Simulation summary

[GFN1-xTB (tight binding)] BP in P-6m2, uniaxially strained by -1% along [1-100]: atomic volume = 15.8 Å3/atom; vs experiment: unstrained BP (F-43m): volume 11.68 Å³/atom (diffraction)
[MACE-MPA-0 (machine-learned potential)] Cr4N in Cmmm: atomic volume = 10.4 Å3/atom